First-principles data

We ran DFT (PBEsol) on MnCuO₂ in P1̄ (uniaxial strain ∥ [100]: -1%) and found that its volume is 11.1 Å3/atom. As measured, unstrained MnCuO2 (C2/m) has a volume of 11.38 Å³/atom (diffraction). When PbTlGeO₃F in P6̄m2 is calculated with DFT (PBEsol), the formation energy is -1.23 eV atom⁻¹. When Be₂Cd₃Se₅ in Imm2 is calculated with DFT (PBEsol), the lowest ω_opt(Γ) (< 0 if imaginary) is 32.42 cm^-1. We ran SevenNet-0 (machine-learned potential) on NbZrCN in Pmma ((001) in-plane biaxial strain of +1%) and found that its energy relative to the unstrained structure is 3.223 meV/atom and its average in-plane normal stress (+ tensile, − compressive) is 4.334 GPa. When cadmium nitride (Cd₃N₂) in C2/m (in the Ca₃N₂ lattice) is calculated with hybrid DFT (HSE06), the calculated bandgap energy is 0.00 eV. When ZnCuPtSr in R3m is calculated with RPA@PBEsol (remark: doubtful: it includes the strain energy of another functional's geometry), the formation energy is -0.48 eV atom⁻¹. We ran evGW0@r²SCAN on Al₃Ga₃In₂P₈ in P3m1 and found that its calculated bandgap energy is 2.02 eV. When GaAg₇ in Fmmm is calculated with DFT (PBEsol), the volume is 16.5 Å3/atom.